HfZrTa<sub>2</sub>NbC<sub>5</sub> (Imm2, orthorhombic), -3% equibiaxial strain in (001) | r2SCAN | volume 11.2 Å3/atom
VTaCSe<sub>2</sub> (P3m1, trigonal) | r²SCAN+D3(BJ) | volume 16.0 Å3/atom
Li<sub>2</sub>MgSi (F-43m, cubic) | PET-OMAD-S (machine-learned potential) | volume 15.9 Å3/atom
MgZn3Te4 (P-4m2) | PET-OMat-S (machine-learned potential) | volume 30.8 Å3/atom
ZrTi<sub>5</sub>AlSb<sub>2</sub> (Amm2, orthorhombic) | PBEsol | volume 18.5 Å3/atom
TiW (I4<sub>1</sub>/amd, tetragonal) | MACE-MPA-0 (machine-learned potential) | volume 16.2 Å3/atom
HSbS<sub>2</sub> (C2/m, monoclinic) | PET-OMat-S+D3(BJ) (machine-learned potential) | volume 20.3 Å3/atom
Ga3AlN2As2 (P3m1) | LDA | volume 16.0 Å3/atom
Co3PO8 (R-3m), at 20 GPa | PBEsol | volume 8.6 Å3/atom
C12H4I4O2S4 (P-1), at 1.5 GPa | rVV10 | volume 15.6 Å3/atom; vs lab value: C12H4I4O2S4 (P-1) at ambient pressure: volume = 17.76 Å³/atom (300 K, diffraction)
SnSi<sub>5</sub>N<sub>8</sub> (F-43m, cubic) | r2SCAN | volume 9.0 Å3/atom
C<sub>7</sub>H<sub>4</sub>F<sub>2</sub>Se (P2<sub>1</sub>/m, monoclinic) | r²SCAN+D3(BJ) | volume 13.5 Å3/atom
Hf<sub>4</sub>TiAl<sub>3</sub> (Fmmm, orthorhombic) | SevenNet-l3i5 (machine-learned potential) | volume 19.1 Å3/atom
HfNb<sub>11</sub> (Immm, orthorhombic) | MACE-MPA-0 (machine-learned potential) | volume 18.6 Å3/atom
ZnMg<sub>2</sub>S<sub>3</sub> (P3m1, trigonal) | PBEsol | volume 21.4 Å3/atom
V<sub>3</sub>Mo<sub>4</sub> (I4/mmm, tetragonal), +1.5% equibiaxial strain in (110) | r2SCAN | volume 14.7 Å3/atom